DFT results

- Si3GeN4SeO (space group P1), +1.5% biaxial strain in the (100) plane, other dimensions held: PBE+D3(BJ) mean electron mass 0.45 electron masses
- Fe4PtNi3 (space group C2/m), ε_biax = +2% in the (001) plane: GGA-PBE density of states within about 0.2 eV of the Fermi level 0.617 states/eV per atom, spin polarisation near the Fermi level -45.68 %, largest spin moment on one atom 2.704 μB
- K2Li2AsBr (space group R3m): PET-MAD-S 1.6 (machine-learned potential) energy of formation -0.90 eV per atom
- HfWZr2Si4 (space group Pm): GGA-PBEsol shortest distance from Hf to its first shell of neighbours 2.686 Å, longest distance from Hf to its first shell of neighbours 2.851 Å
- ordered GeTe0.5Se0.5, isolated sheet, +2% uniaxial strain along the shortest lattice vector, other dimensions fixed: GGA-PBE ionization potential 4.56 eV
- AlB7N8 (space group P-6m2), at 2 GPa: HSE06@PBE calculated band gap 3.85 eV
- Ba3Zr2NbO9 (space group P4/mmm): SevenNet-0 (machine-learned potential) lowest optical phonon at the zone centre (negative if imaginary) 60.53 cm⁻¹
- SiO2 (space group I41/amd): PBE+D3(BJ) energy relative to the C2 structure 76.69 meV/atom
- GeSi3O8 (space group C2/m), +2% biaxial strain in the (010) plane: PET-MAD-S 1.6 (machine-learned potential) energy relative to the unstrained cell 8.956 meV/atom, mean in-plane stress, positive in tension 8.315 GPa
- ordered Sr5Ge1.5Si1.5 (space group F222), ε_biax = +1.5% in the (100) plane: PET-OMAD-S (machine-learned potential) volume 32.3 Å³ per atom
- PbSi (space group I-4m2): DFT-LDA (remark: doubtful: it includes the strain energy of another functional's geometry) energy of formation 0.52 eV per atom
- NaCoIrO4 (space group P4122): PBE+U lattice constant a 6.208 Å, lattice constant c 8.599 Å
- antiperovskite La3AlC, applied [110]–[001] shear of +3.6%: SevenNet-l3i5 (machine-learned potential) energy relative to the unstrained cell 2.522 meV/atom, shear stress 0.795 GPa
- MoSSe (space group P-6m2): PET-OMAD-S+D3(BJ) (machine-learned potential) volume 17.4 Å³ per atom
- InGaSb2 (space group P3m1), +1.5% uniaxial strain along [1-100]: GGA-PBE (remark: without LO-TO splitting) top optical phonon 193 cm⁻¹
- SnSe (space group Fm-3m), lattice fixed to that of PbSe: GGA-PBE longitudinal speed of sound in a polycrystal 3.525 km/s, transverse speed of sound in a polycrystal 2.142 km/s, elastic Debye temperature 226.6 K [measured: unstrained SnSe (Pnma): transverse speed of sound = 1250 m/s (ultrasonic pulse echo); unstrained SnSe (orthorhombic distorted rock salt, Pnma): Debye temperature = 188 K (300 K); unstrained SnSe (α, Pnma): longitudinal speed of sound = 2717 m/s]
- GeO2 (space group Pccn), +1.5% biaxial strain in the (001) plane: rigid-ion Morse (force field) energy relative to the unstrained cell 2.914 meV/atom, mean in-plane stress, positive in tension 1.903 GPa
- AgFeH4 (space group Cmmm): rev-vdW-DF2 net moment 0.30 μB per atom
- SnSi3C4 (space group Amm2), -1.6% uniaxial strain along [100]: GFN1-xTB (tight binding) hole mass (harmonic mean over directions) 0.895 m_e, energy relative to the unstrained cell 3.393 meV/atom, uniaxial stress, positive in tension -5.830 GPa
- ordered Ta0.2Nb0.8N (space group Amm2), +1.6% biaxial strain in (001), no Poisson relaxation: r²SCAN mean distance to the nearest neighbour 2.244 Å, shortest distance from N to its first shell of neighbours 2.224 Å, longest distance from N to its first shell of neighbours 2.268 Å
- TaVS8 (space group P422): PET-OMat-S (machine-learned potential) shear modulus (Hill average) 54.04 GPa, Young's modulus (Hill average) 127.3 GPa, elastic constant C11 163.3 GPa, elastic constant C12 36.04 GPa, elastic constant C13 10.80 GPa, elastic constant C33 152.9 GPa
- Y2ScAlO6 (space group P-6m2), ε_biax = -0.5% in the (0001) plane: GGA-PBEsol strain normal to the (0001) plane 0.503 %
- ordered Si0.5Sn0.5 (space group Imm2): r²SCAN volume 27.1 Å³ per atom
- Zr2Fe2AsI (space group R3m), at 5 GPa: GGA-PBEsol volume 16.9 Å³ per atom
- WN (space group P63mc), initial structure: wurtzite: GGA-PBE density of states within about 0.2 eV of the Fermi level 0.670 states/eV per atom, mean Fermi velocity 4.016 10⁵ m/s
- NiGeSe2 (space group P4mm), lattice fixed to that of PbGeSe2: optB86b-vdW net moment 0.27 μB per atom
- Mg2CdZnS4 (space group P4/mmm): GGA-PBEsol (remark: doubtful) density of states within about 0.2 eV of the Fermi level 0.056 states/eV per atom
- ordered Si0.5Ge0.5 (space group P3m1), applied [1-100]–[0001] shear of +0.75%: GGA-PBEsol (remark: doubtful: the gap is so narrow that the bands may be inverted) mean electron mass 0.23 electron masses
- ScAl5N6 (space group R3): SevenNet-l3i5+D3(BJ) (machine-learned potential) elastic constant C44 102.3 GPa, Poisson's ratio (Hill average) 0.284, longitudinal speed of sound in a polycrystal 9.604 km/s, transverse speed of sound in a polycrystal 5.273 km/s, elastic Debye temperature 788.3 K
- Hf2ZrNb3N6 (space group P3m1), +2% biaxial strain in (0001), no Poisson relaxation: DFT-LDA mean distance to the nearest neighbour 2.227 Å, shortest distance from Hf to its first shell of neighbours 2.226 Å, longest distance from Hf to its first shell of neighbours 2.247 Å
- beta′-TaRu, ε_biax = -1% in the (001) plane: DFT-LDA volume 15.1 Å³ per atom [measured: unstrained TaRu (P4/mmm): volume = 15.79 Å³/atom (diffraction)]
- MgZnO2 (space group R-3m), -3% uniaxial strain along [0001], other dimensions held: PET-OMAD-S (machine-learned potential) energy relative to the unstrained cell 8.940 meV/atom, uniaxial stress, positive in tension -10.04 GPa